First-principles data

compound & symmetry & case & method & remark & mean atomic volume [Å3/atom] & experiment \\
\hline
CGa₄Cl₆O & R3m & at 1 GPa & rVV10 & - & 24.2 & - \\
Al₅FeHf & P4/mmm & - & DFT-r2SCAN & - & 15.8 & - \\
RuCoNi2Si8 & R-3m & -2% uniaxial strain along [1-100] & DFT-PBEsol & - & 13.2 & - \\
TaYbO₄ & I4₁/amd & - & DFT-r2SCAN & - & 14.0 & TaYbO4 (P2/c): volume 11.96 Å³/atom (diffraction) \\
GeO₂ & C2/m & +1% [001] uniaxial strain & DFT-HSE06 & - & 21.9 & unstrained GeO2 (P42/mnm): volume 9.21 Å³/atom (diffraction) \\
cubic PdSe₂ & - & at 10 GPa & PET-MAD-S 1.6 (machine-learned potential) & - & 18.4 & PdSe2 (Pbca) at ambient pressure: volume 21.20 Å³/atom (diffraction) \\
PtBaSi₃ & I4mm & (001) biaxial strain, ε = -3% & PET-OMAD-S (machine-learned potential) & - & 18.6 & - \\
Pb₂Sn₂SeTe₃ & I4/mmm & - & PET-OMAD-S (machine-learned potential) & - & 31.2 & - \\
AlGa₇TeSe₇ & P3m1 & at 1 GPa & PET-OMAD-S+D3(BJ) (machine-learned potential) & - & 23.0 & - \\
CaO2 & I4/mmm & at 12 GPa & DFT-PBEsol & - & 10.5 & - \\
Mg₄Ba₄AsP₃O₂ & Amm2 & (010) biaxial strain, ε = -3% & DFT-r2SCAN & - & 21.4 & - \\
Al₆CuRu₂ & C2/c & - & r²SCAN+D3(BJ) & - & 16.2 & - \\
PtDySb & I-4m2 & at 6 GPa & DFT-r2SCAN & - & 22.8 & - \\
PtCuAl & Imma & - & MACE-MPA-0 (machine-learned potential) & - & 13.7 & - \\
Si₃N & Cmmm & at 3 GPa & r²SCAN+rVV10 & - & 24.5 & - \\
Ga₂Fe₃Mn₃ & Pmmm & - & DFT-PBEsol & - & 11.6 & - \\
Fe3B & I-42m & -3.6% biaxial strain in the (100) plane & DFT-PBEsol & - & 8.9 & - \\
C₄H₄GaI₃N₂ & P-1 & (001) biaxial strain, ε = -1.6% & r²SCAN+D3(BJ) & - & 19.1 & unstrained C4H4GaI3N2 (P-1): volume 19.56 Å³/atom (123 K, diffraction) \\
UNi5Si3 & P4/mmm & - & PET-OMat-S (machine-learned potential) & - & 13.0 & - \\
SnLi₈GeO₈ & Amm2 & - & rigid-ion Morse (force field) & - & 10.2 & - \\
CoFePd₂ & Imm2 & - & DFT-r2SCAN & doubtful: it relaxed to a cell whose proportions differ from the given one's by over 8% & 13.6 & - \\
PtLuLiGe & F-43m & - & MACE-MPA-0 (machine-learned potential) & - & 16.8 & - \\
Ag5Cu3 & Amm2 & +1.6% uniaxial strain along [010] & DFT-r2SCAN & - & 15.2 & - \\
Kr & Im-3m & - & PBEsol+D3(BJ) & - & 46.8 & - \\
Nb₂ScLuSi₂ & P4mm & - & DFT-r2SCAN & - & 19.2 & - \\
AlMg₃B₈ & P6/mmm & - & DFT-PBEsol & - & 9.2 & - \\
LaCuIn & P63/mmc & - & PET-MAD-S 1.6 (machine-learned potential) & doubtful: the cell's symmetry or starting geometry may have kept it from a lower structure & 24.5 & - \\
In₄BNP₄ & R3m & - & DFT-r2SCAN & - & 20.7 & - \\
Ti₂Si₂MoC₅ & P3m1 & 25% unlike-species pairs, P3m1 ordering & PET-MAD-S 1.6 (machine-learned potential) & - & 12.0 & - \\
SrGe₂Sb₂ & R-3m & - & DFT (LDA) & - & 27.1 & - \\
Ni₂PtTa & P4/mmm & - & SevenNet-l3i5 (machine-learned potential) & - & 13.6 & - \\
W₃S₂Se₂Te₂ & P3m1 & - & MACE-MPA-0+D3(BJ) (machine-learned potential) & - & 21.4 & - \\